MgTe (magnesium telluride) in R-3m, [11-20] axis strained uniaxially by -3% by r2SCAN+D3(BJ) -> volume 32 Å³ per atom [expt.: unstrained MgTe (P63mc): volume = 33.00 Å³/atom (diffraction)]
HgSnAs2 (mercury tin arsenide) in I-42d by GGA-PBEsol -> volume 28 Å³ per atom
RbKZn2P2 (rubidium potassium zinc phosphide) in P-3m1 by r²SCAN -> volume 25 Å³ per atom
Ti3TaGa2N2 (titanium tantalum gallium nitride) in P3m1 by MACE-MPA-0 (machine-learned potential) -> volume 13 Å³ per atom
Ti3GaC (titanium gallium carbide) in Pm-3m by GGA-PBEsol -> volume 14 Å³ per atom
alpha-Ti by HISS -> volume 17 Å³ per atom [expt.: volume = 17.66 Å³/atom (diffraction)]
Y2MgSiO6 in I4/m by HSE06 -> volume 10 Å³ per atom
Ca2Rh3As (calcium rhodium arsenide) in R-3m, biaxial ε_∥ = +0.5%, (0001) plane by HSE06 -> volume 18 Å³ per atom
PdPtH6 (palladium platinum hydride) in R-3 by HSE06 -> volume 9 Å³ per atom
intermetallic YFe2Zn in R3m by PET-OMat-S (machine-learned potential) -> volume 17 Å³ per atom
intermetallic V4MoAl in P4/mmm, under 6 GPa pressure by MACE-MPA-0 (machine-learned potential) -> volume 14 Å³ per atom
Sr2AsCl in R-3m by HSE12 -> volume 31 Å³ per atom
intermetallic TiNbMoCu in F-43m by AM05 -> volume 15 Å³ per atom
CdSiO3 in R-3 by HSE06 -> volume 10 Å³ per atom [expt.: CdSiO3 (P21/c): volume = 12.62 Å³/atom (293 K, diffraction)]
intermetallic Sc4IrZn3 in P4/mmm by HSE06 -> volume 18 Å³ per atom
intermetallic Sc2CuSn in F-43m by r²SCAN -> volume 20 Å³ per atom